{"compound": "intermetallic YRh2", "space_group": "Fd-3m, No. 227", "experiment": "formation enthalpy -196 kJ/mol, or -0.678 eV per atom (by direct-synthesis calorimetry)", "method": "r2SCAN+D3", "formation energy from the elements [eV/atom]": -0.78}